First-principles data

With GGA-PBEsol, we obtain for CaPt3Y2 in P4/mmm, tetragonal an atomic volume of 21 Å³/atom.

With MACE-MPA-0 (machine-learned potential), we obtain for Fe5Ir in C2/m an atomic volume of 13 Å³/atom.

With PET-MAD-S 1.6 (machine-learned potential), we obtain for Mg3ZnO4 in Pm-3m an atomic volume of 9 Å³/atom.

Calculations on AuCs2NaO in P4/mmm, tetragonal with PBEsol+D3 yield an atomic volume of 29 Å³/atom.

With LDA, we obtain for PCl3 in P63 (at 1.5 GPa) an atomic volume of 23 Å³/atom.

With r²SCAN, we obtain for BeTe in F-43m, cubic (+1% uniaxial strain along [001]) an atomic volume of 23 Å³/atom.

With r²SCAN, we obtain for MgS2Se2Zn3 in Amm2, orthorhombic an atomic volume of 22 Å³/atom.

Calculations on V2Ni2PtPd in Pmm2 (-1.5% biaxial strain in the (100) plane) with HSE yield an atomic volume of 12 Å³/atom.

Calculations on Br4I2InRb2Sc in P-1, triclinic with GGA-PBEsol yield an atomic volume of 38 Å³/atom.

With HSE12+SOC, we obtain for H8PdPtSr2 in C2/m, monoclinic an atomic volume of 12 Å³/atom.

With r²SCAN, we obtain for MgS6Sr5 in C2/m, monoclinic (+1.2% uniaxial strain along [010]) an atomic volume of 26 Å³/atom.

With MACE-MPA-0 (machine-learned potential), we obtain for Cd2Pd6Pt3Tl in C2/m, monoclinic an atomic volume of 17 Å³/atom.

Calculations on L12 CrPd3 in Pm-3m, cubic (-0.5% uniaxial strain along [001]) with r²SCAN yield an atomic volume of 15 Å³/atom.

Calculations on Sr2Hg2PAs in P-6m2 with rMS-RPBEl yield an atomic volume of 27 Å³/atom.

With GGA-PBEsol, we obtain for Cu2NiZn in P4/mmm, tetragonal an atomic volume of 11 Å³/atom. In the lab, it shows a volume of 12.01 Å³/atom (diffraction).

Calculations on CdCsNaS4Sn in I-4, tetragonal with LDA yield an atomic volume of 27 Å³/atom.